compound, space group, system, method, remark, average volume per atom [Å³ per atom], experiment
Cd4Zn2Se5Te, P3m1, at 0.5 GPa, GGA-PBEsol, -, 27, -
ZnHOF, No. 160, started as Cm, SOGGA11, -, 12, ZnHOF (Pnma): volume = 9.38 Å³/atom (diffraction)
MnAg8, No. 139, -, r2SCAN meta-GGA, not the ground state, 17, -
K4H3F, No. 139, -, HSE06 hybrid DFT, -, 22, -
SnTe2, P63/mmc, -, rVV10, -, 33, -
WPt, Pmma, -, MACE-MPA-0 (machine-learned potential), -, 15, -
ordered PbSe0.8Te0.2, No. 166, -1% biaxial strain in the (0001) plane, HSE06 hybrid DFT, -, 30, -
Hg3Se2Te, No. 156, -, PBEsol+D3, -, 30, -
CaSO4, No. 141, -, r2SCAN meta-GGA, -, 12, CaSO4 (Cmcm): volume = 12.73 Å³/atom (diffraction)
3R-MoSe2, No. 160, -3% uniaxial strain along [11-20], r2SCAN+D3(BJ), -, 20, -
GaCuO2, No. 12, -, PET-MAD-S 1.6 (machine-learned potential), -, 11, GaCuO2 (R-3m): volume = 11.32 Å³/atom (diffraction)
WRuCoPd, No. 47, -, GGA-PBEsol, -, 13, -